MgCdSn2O6 in R3 by SevenNet-0+D3(BJ) (machine-learned potential) => volume per atom 12.3 Å³/atom
In2GaAlSbAs3 in Pmm2, +1% uniaxial strain along [010] by PBEsol => volume per atom 26.9 Å³/atom
trigonal B3AlN2Sb2 in P3m1 by PBEsol => volume per atom 13.2 Å³/atom
rhombohedral MoSeTe in R3m by LDA => volume per atom 21.4 Å³/atom
tetragonal Pb2TiSnO6 in P4/mmm by PBEsol => volume per atom 12.8 Å³/atom
Mo2AuGa in P4/mmm by revPBE => volume per atom 16.1 Å³/atom
tetragonal Na2CaNI in P4/mmm, +1.5% uniaxial strain along [100] by PET-OMat-S (machine-learned potential) => volume per atom 23.6 Å³/atom
cubic FeRhAl2 in Fm-3m by r²SCAN => volume per atom 12.4 Å³/atom
CoNi2Cu2 in R3m, at 15 GPa by PBEsol => volume per atom 10.1 Å³/atom
fct iron platinum, +0.8% biaxial strain in the (001) plane by MEAM (force field) => volume per atom 13.4 Å³/atom; vs experimental value: unstrained FePt (P4/mmm): volume = 13.70 Å³/atom (diffraction)
rhombohedral B2NSb in R3m by PBE => volume per atom 12.4 Å³/atom
CuSnO2 in P4mm by rev-vdW-DF2 => volume per atom 15.5 Å³/atom
ilmenite-type TiNiO3 by PBEsol => volume per atom 9.8 Å³/atom; vs experimental value: volume = 10.11 Å³/atom (diffraction)
monoclinic Sc2In3AlN6 in Pm, +2% uniaxial strain along [100] by r²SCAN => volume per atom 11.7 Å³/atom
AgCu2Au in P3m1 by PBEsol => volume per atom 14.3 Å³/atom
TiTaSi2 in R-3m by PBEsol => volume per atom 16.3 Å³/atom